LDA gives HgCuSTe (P3m1, #156) an atomic volume of 24.2 Å³ per atom.
PBE predicts that Ti4Al2CN (P-3m1) (-1% biaxial strain in the (0001) plane) has an atomic volume of 13.4 Å³ per atom.
r2SCAN predicts that In2GaYN4 (Pm, #6) (at 6 GPa) has an atomic volume of 14.5 Å³ per atom.
GFN1-xTB (tight binding) predicts that NbWS2Se2 (P-6m2, #187) (at 0.5 GPa) has an atomic volume of 17.2 Å³ per atom.
LDA gives Si3Ge5 (Cm, #8) (+1% biaxial strain in the (001) plane) an atomic volume of 21.2 Å³ per atom.
Experiment gives PdSe (P42/mbc) a volume of 19.50 Å³/atom (153 K, diffraction). PBE gives PdSe (F-43m, #216) an atomic volume of 23.2 Å³ per atom.
PBE gives ZrTa3Nb4N8 (P3m1, #156) (-1% biaxial strain in the (0001) plane) an atomic volume of 10.7 Å³ per atom.
MACE-MPA-0 (machine-learned potential) predicts that HfNb4N5 (I4/mmm, #139) (+0.75% uniaxial strain along [001]) has an atomic volume of 11.2 Å³ per atom.
In the lab, unstrained NaCuO (I4/mmm) shows a volume of 15.27 Å³/atom (diffraction). MACE-MPA-0 (machine-learned potential) predicts that NaCuO (I4/mmm) (+1% biaxial strain in the (001) plane) has an atomic volume of 16.0 Å³ per atom.
MACE-MPA-0 (machine-learned potential) gives AlB2N3 (Cmc21, #36) (-1.6% biaxial strain in the (010) plane) an atomic volume of 7.2 Å³ per atom.
Experimentally, PbTiO3 (P4mm) has a volume of 12.68 Å³/atom (298 K, diffraction). revPBE predicts that tetragonal PbTiO3 (P4mm) has an atomic volume of 14.7 Å³ per atom.
In experiments on unstrained GaAs (F-43m), the volume is 22.59 Å³/atom (diffraction). PBE+D3(BJ) gives wurtzite GaAs (P63mc, #186) (-2.4% biaxial strain in the (0001) plane) an atomic volume of 22.3 Å³ per atom.
Experiment gives NbN (Fm-3m) a volume of 10.47 Å³/atom (diffraction). MACE-MPA-0 (machine-learned potential) predicts that delta-NbN has an atomic volume of 11.0 Å³ per atom.
LDA gives MoOS (P4/nmm, #129) (remark: doubtful: it relaxed to a cell whose proportions differ from the given one's by over 8%) an atomic volume of 13.2 Å³ per atom.
SevenNet-0 (machine-learned potential) gives PtNiGe (Pm, #6) (-2% uniaxial strain along [001]) an atomic volume of 14.3 Å³ per atom.
Stillinger-Weber (force field) gives Hg2Cd2S3Se (P3m1, #156) an atomic volume of 25.7 Å³ per atom.
Measurements on CdO (Fm-3m) find a volume of 12.94 Å³/atom (diffraction). optB88-vdW gives CdO (Fm-3m, #225) an atomic volume of 13.6 Å³ per atom.
PBE gives Ga2PAs (Pm, #6) an atomic volume of 22.6 Å³ per atom.
PBEsol gives TiNbO4 (Cmmm, #65) an atomic volume of 11.0 Å³ per atom.
PBEsol gives HgBe2STe2 (P3m1, #156) an atomic volume of 23.0 Å³ per atom.
PBEsol predicts that Cd2SSe (P-4m2, #115) (-1.5% biaxial strain in the (001) plane) has an atomic volume of 26.2 Å³ per atom.
PBE gives Sr2InFeSi2 (Pnma) an atomic volume of 24.3 Å³ per atom.
PBEsol gives ZrTi4N5 (R-3m, #166) an atomic volume of 9.8 Å³ per atom.
PET-OMAD-S (machine-learned potential) predicts that SnSi5C2Ge4 (Pm) (-0.5% biaxial strain in the (001) plane) has an atomic volume of 17.4 Å³ per atom.